## rhombohedral NaS₂Yb [R3̄m]
MS2 results
cell volume per atom: 21.8 Å³/atom
measured: volume 22.07 Å³/atom (diffraction)

## cubic CoSe₂ [Pa3̄]
HSEsol results
cell volume per atom: 16.6 Å³/atom
measured: volume 16.76 Å³/atom (diffraction)

## monoclinic Cl₃Ta [C2/m]
B3LYP results
remark: it relaxed far from the starting structure
cell volume per atom: 40.7 Å³/atom
measured: Cl3Ta (Fd-3m): volume 41.17 Å³/atom (diffraction)

## L10 RhTi
vdW-DF3-opt2 results
cell volume per atom: 14.6 Å³/atom
measured: volume 14.60 Å³/atom (diffraction)

## monoclinic Mo₂S₃ [P2₁/m]
vdW-DF2 results
cell volume per atom: 18.5 Å³/atom
measured: volume 16.48 Å³/atom (diffraction)

## RhSi [P21/c]
DFT-r2SCAN results
cell volume per atom: 13.2 Å³/atom
measured: volume 13.04 Å³/atom (diffraction)

## orthorhombic Cl₄CuRb₂ [Cmce]
vdW-DF-cx results
cell volume per atom: 27.6 Å³/atom
measured: volume 28.70 Å³/atom (diffraction)

## antifluorite K₂O
DFT-r2SCAN results
cell volume per atom: 21.6 Å³/atom
measured: volume 22.22 Å³/atom (diffraction)

## monoclinic ClI [P2₁/c]
PET-OMat (a learned potential that was trained on PBE), at its own relaxed structure and not DFT's results
cell volume per atom: 46.9 Å³/atom
measured: volume 35.72 Å³/atom (diffraction)

## hexagonal La₂O₂S [P3̄m1]
DFT-PBEsol results
cell volume per atom: 19.2 Å³/atom
measured: volume 19.70 Å³/atom (diffraction)

## B6O [R-3m]
r²SCAN0 results
cell volume per atom: 7.2 Å³/atom
measured: volume 7.37 Å³/atom (diffraction)

## Eu3In2P4 [Pnnm]
r²SCAN0 results
cell volume per atom: 26.1 Å³/atom
measured: volume 25.59 Å³/atom (90 K, diffraction)

## cubic Laves phase HoPt₂
DFT-HSE06 results
cell volume per atom: 18.3 Å³/atom
measured: volume 18.23 Å³/atom (diffraction)

## AuCu3-type Pt₃Tm
optB88-vdW results
cell volume per atom: 17.1 Å³/atom
measured: volume 16.48 Å³/atom (diffraction)

## layered Cs₃I₉Sb₂
LAK results
cell volume per atom: 48.1 Å³/atom
measured: volume 46.04 Å³/atom (diffraction)

## perovskite MnO₃Tb
revTPSS results
cell volume per atom: 11.3 Å³/atom
measured: volume 11.43 Å³/atom (diffraction)